KNaTe in No. 129; DFT-LDA (remark: doubtful); harmonic average of the effective mass of holes over crystal directions: 0.629 m_0
rock-salt HfN in Fm-3m; DFT (PBE); cell volume per atom: 11.7 Å3/atom [experimental value: volume = 11.53 Å³/atom (diffraction)]
pyrite-type MgTe2 in Pa-3; DFT (PBEsol); calculated band-gap energy: 0.99 eV
rock-salt barium monotelluride in No. 225; DFT (PBE); Poisson's ratio (Voigt–Reuss–Hill average): 0.258; isotropic aggregate VP: 3.195 km s⁻¹; vt (polycrystal): 1.825 km s⁻¹; elastic-constant Debye temperature TD: 170.7 K
Ti2PtAl in No. 139; DFT (PBE) (remark: doubtful: it includes the strain energy of another functional's geometry); formation energy from the elements: -0.67 eV per atom
Mo (molybdenum) in No. 229, applied [110]–[001] shear of +1.5%; spline MEAM (force field); elastic strain energy: 1.071 meV per atom; σ_shear: 1.444 GPa
wurtzite MgSe in P63mc, +1% biaxial strain in the (0001) plane; GLLB-SC; harmonic average of the effective mass of holes over crystal directions: 0.599 m_0
TiSi2C3 in No. 156, +0.75% equibiaxial strain in (0001); DFT (PBEsol); elastic strain energy: 1.555 meV per atom; ⟨σ∥⟩ (tension positive): 3.367 GPa
IrO2 (iridium(IV) oxide) in No. 136, under 1.5 GPa; DFT (PBEsol); unit-cell edge length a: 4.462 angstrom; c-axis length: 3.151 angstrom; theoretical density: 11.87 g/cc; nearest-neighbor distance averaged over all atoms: 1.949 angstrom; minimum first-shell distance around Ir: 1.949 angstrom; maximum first-shell Ir–neighbour separation r_max: 1.984 angstrom [experimental value: IrO2 (P42/mnm) at ambient pressure: a = 4.505, c = 3.159 Å (powder); IrO2 (tetragonal, P42/mnm) at ambient pressure: density = 11.7 g/cm³ (298 K)]
MoVC2 in No. 164; DFT-LDA; density of states within about 0.2 eV of the Fermi energy: 0.712 states/eV per atom; Fermi velocity averaged over the Fermi surface: 3.182 10⁵ m/s
Be2C (diberyllium carbide) in No. 225, under 10 GPa; PET-OMAD-S (machine-learned potential); average lattice thermal conductivity at 300 K: 135.8 W/m-K; directionally averaged lattice thermal conductivity at 300 K without isotope scattering: 138.1 W/m-K [experimental value: Be2C (CaF2 type, Fm-3m) at ambient pressure: thermal conductivity = 21 W/(m K)]
ScInYN3 in P3m1; DFT (PBEsol); G_Hill: 105.1 GPa; Young's modulus (Voigt–Reuss–Hill average): 265.2 GPa; C11: 353.7 GPa; C12: 112.4 GPa; C13: 97.67 GPa
GaBAs2 in P-4m2, +1% biaxial strain in the (001) plane; DFT (PBEsol) (remark: without LO-TO splitting); highest phonon wavenumber at q = 0 (without LO–TO splitting): 599 1/cm
TiO2(B) in C2/m; r2SCAN meta-GGA; energy relative to anatase: 4.47 meV per atom
fluorite-type PtGa2 in Fm-3m, +2% biaxial strain in the (110) plane, other dimensions held; DFT (PBEsol); room-temperature resistivity: 12.9 μΩ cm [experimental value: unstrained PtGa2 (Fm-3m): resistivity = 19.05 μΩ cm (single crystal, 293 K, four-probe)]
Ti2Cd in No. 139; DFT (PBEsol); density of states within about 0.2 eV of the Fermi energy: 0.659 states/eV per atom; Drude plasma energy ħω_p averaged over directions: 3.373 eV; ωp (basal plane): 3.445 eV; unscreened plasma frequency along c: 3.222 eV; mean ρ0 × λ over crystal directions: 16.31 10⁻¹⁶ Ω m²; ρλ perpendicular to the c-axis: 14.10 10⁻¹⁶ Ω m²